Q: What does DFT (r2SCAN) give for AuSn in Pm-3m, #221?
A: The mean atomic volume is 22 Å^3/atom.
In experiments on AuSn (P63/mmc), the volume is 22.35 Å³/atom (diffraction).

Task: estimate the rVV10 result for CuSnBi in I4mm.
Answer: mean atomic volume 24 Å^3/atom

Task: estimate the SevenNet-l3i5 (machine-learned potential) result for AlH5Li2 in P4/mmm, #123.
Answer: mean atomic volume 10 Å^3/atom

Task: estimate the r2SCAN+D3(BJ) result for LuMg3N3O3Ti2 in C2/m, #12.
Answer: mean atomic volume 10 Å^3/atom